Computed values

| Crystal | Symmetry | System | Theory | Mean atomic volume [Å3/atom] | experiment |
|---|---|---|---|---|---|
| HfAg5 | P4/mmm, No. 123 | - | r²SCAN | 18 | - |
| In3GaAsPSb2 | Cm | - | HISS+SOC | 29 | - |
| ordered Hf0.5Ti0.5Ge2 | Amm2, No. 38 | (001)-plane biaxial strain: +2.4% | r²SCAN | 17 | - |
| LaAg5 | F-43m | - | PBEsol+D3 | 19 | - |
| WAlSe3S | Amm2, No. 38 | - | HSE06 | 22 | - |
| Ca2Mn3As2O2 | I-4m2 | - | GGA-PBEsol | 15 | - |
| NaCuHgSnSSe3 | P1, No. 1 | - | HSE06 | 27 | - |
| La2Sb | P4/nmm, No. 129 | - | optB88-vdW | 33 | La2Sb (I4/mmm): volume = 32.32 Å³/atom (diffraction) |
| Zr6SnSi | Pm-3 | - | r²SCAN | 21 | - |
| Pt3Rh | Pm-3m | at 4 GPa | HSE06 | 15 | - |
| Mo7Au | P4/mmm, No. 123 | - | mBEEF | 16 | - |
| Cs2AgAuTiS4 | C222, No. 21 | - | GGA-PBEsol | 26 | - |
| MoP2 | Cmc21, No. 36 | (100)-plane biaxial strain: -2% | PET-MAD-S 1.6 (machine-learned potential) | 14 | - |
| Ba2HfS2Se2 | I4/mmm, No. 139 | (001)-plane biaxial strain: -1.2% | HSE06 | 28 | - |
| TiSi3C4 | Amm2, No. 38 | - | mBEEF | 11 | - |
| SrCaBiSbO6 | R3 | - | SevenNet-0 (machine-learned potential) | 15 | - |
| BaAgN2 | P4/mmm, No. 123 | - | r²SCAN | 17 | - |
| Y2RuSi | P4/mmm, No. 123 | - | LDA | 19 | - |
| Ni2CuIn3 | P-3m1, No. 164 | - | PET-OMat-S (machine-learned potential) | 16 | - |
| V | Fddd, No. 70 | - | r2SCAN+SOC | 13 | V (Im-3m): volume = 13.94 Å³/atom (diffraction) |
| MnAu2Ga | Fm-3m | - | HISS | 17 | - |
| SrCu2Se2 | I4/mmm, No. 139 | - | optPBE-vdW | 21 | - |
| Zr2S | P63/mmc, No. 194 | - | GFN1-xTB (tight binding) | 25 | - |
| rhombohedral graphite (C) | R-3m, No. 166 | 4.5 GPa | r2SCAN+rVV10 | 8 | C (R-3m) at ambient pressure: volume = 8.74 Å³/atom (diffraction) |
| Co4HfNbSi4 | Cmmm | - | r²SCAN | 13 | - |
| Ga2AsSb | Cm | - | GGA-PBEsol | 25 | - |
| TiPdNiGa | F-43m, No. 216 | - | LDA | 13 | - |
| Al7P6Sb | R3m, No. 160 | - | GGA-PBEsol | 22 | - |
| In2PbI6 | R3 | - | r²SCAN | 43 | - |
| Li2Sr2PSb | P-6m2, No. 187 | - | PET-OMat-S (machine-learned potential) | 25 | - |
| Co2AlSi2 | P-3m1, No. 164 | - | HSE06 | 12 | - |
| TaTiRh4Al6 | I4/mmm | - | MACE-MPA-0 (machine-learned potential) | 15 | - |